Computed values

According to HSE06, silicon diselenide (I-42d) has a calculated bandgap energy of 3.4 eV. In the lab, SiSe2 (phase not stated) shows a band gap of 2.4 eV.

According to r2SCAN, Ir3WSi4 (P-6m2) has a net spin moment of 0.0 μ_B/atom.

According to r2SCAN, GaMn2C (R-3m) has a density of 7.03 g/cm^3, a signed distance to the hull of all other phases (positive above) of 28 meV atom⁻¹, a cohesive energy per atom of 4.37 eV atom⁻¹ and a DOS at E_F of 0.27 per eV per atom. Measurements on GaMn2C (P63/mmc) find a density of 6.96 g/cm³ (theoretical density from lattice parameters).

At the r2SCAN level, NpBN (Cmcm) shows a formation energy per atom of -1.2 eV atom⁻¹.

According to r2SCAN+rVV10, YGaMoO6 (P21/c) has a calculated bandgap energy of 4.3 eV.

According to PBEsol+DMFT at 600 K with a fixed double counting, V2C18SbTe3 (P-3m1) (double counting: fixed, bands: pbesol, kelvin: 600) has a magnetic-ion contribution to the states at the poorer edge of the DMFT gap (0 if there is no gap or a wide band sets it) of 0.00 %.

According to r2SCAN, WInO3 (P-1) has a volume per atom of 16 Å^3/atom.

At the r2SCAN level, NbLuO3 (P-1) shows a formation energy per atom of -3.2 eV atom⁻¹.

At the r2SCAN+rVV10 level, Ga2AgAs (P3) shows a formation energy per atom of -0.2 eV atom⁻¹.

According to r2SCAN, Hf3Al2N5 (P3m1) has a volume per atom of 11 Å^3/atom.

At the PBEsol level, Fe2ScGeC (Cmcm) (remark: the magnetic order is undecided) shows a net spin moment of 0.0 μ_B/atom.

At the r2SCAN+U level, NiGeIrO6 (P312) (remark: the magnetic order is undecided) shows a net spin moment of 0.0 μ_B/atom.

According to r2SCAN, the (201) surface of Y3CuTe5 (Cm) (remark: may be polar) has a surface energy per unit area of 0.4 J/m².

At the r2SCAN level, α-bismuth oxide shows an orientationally averaged coefficient of linear thermal expansion α_L at room temperature from fully quasiharmonic r²SCAN calculations of 10.4 10⁻⁶/K and a percentage of the positive CTE contribution offset by negative-Grüneisen modes at room temperature (r2SCAN) of 5 %. As measured, Bi2O3 (P21/c) has a linear thermal expansion coefficient of 11 10⁻⁶/K (powder, 295 to 1003 K, high-temperature X-ray diffraction).

At the r2SCAN level, Mn13Pd7Cu (Imm2) shows a net spin moment of 0.2 μ_B/atom.

According to r2SCAN+U, Ni2YF7 (P2_12_12_1) has a largest atomic magnetic moment of 1.75 μB, a magnetic polarization J of 0.00 T and an E(lowest non-FM order) − E(FM) of -9 meV per magnetic atom.

At the r2SCAN level, Cu2RhTi2Ge2Si2 (P4/nmm) shows a volume per atom of 14 Å^3/atom.

According to r2SCAN+U, beta-manganese dioxide (P4_2/mnm) has a net spin moment of 0.0 μ_B/atom.

At the r2SCAN level, Sr3Y2Sb4 (P-3m1) shows a formation energy per atom of -1.1 eV atom⁻¹.

According to PET-OMat, harmonic, on a structure that the potential relaxed and DFT didn't, MgSmBa2N3 (C2/m) has a wavenumber of the lowest-lying q = 0 optical phonon computed with an ML potential (negative for an unstable mode) of 23 cm^-1, a ML-potential frequency of the top Gamma-point phonon excluding the LO shift of 526 cm^-1, a phonon ω_min over cell-doubling q (ML potential, < 0 if imaginary) of 11 cm^-1, a wavenumber of the largest imaginary mode from a machine-learned force field (written as negative, 0 if absent) of 0 cm^-1, an upper limit of the phonon spectrum predicted by an ML potential of 543 cm^-1 and a mean phonon frequency ⟨ω⟩ (MLIP) of 237 cm^-1.

According to G0W0 from HSE06 with spin-orbit coupling, InSn2Bi (Pmmn) (start: HSE06) has a G0W0 class margin of 0.42 eV, an E_inv (G0W0, negative for inverted bands) of -1.21 eV and a lasting inversion energy from one-shot GW of -0.42 eV.

At the r2SCAN+rVV10 level, CmOI (Pmmn) shows a density of 7.61 g/cm^3, a signed distance to the hull of all other phases (positive above) of 162 meV atom⁻¹ and a cohesive energy per atom of 5.53 eV atom⁻¹.

At the r2SCAN level, Pb5NiHo (P2_1/m) shows a volume per atom of 27 Å^3/atom.

According to r2SCAN+rVV10, La3RhS6 (Pmc21) (no spin) has a volume per atom of 22 Å^3/atom.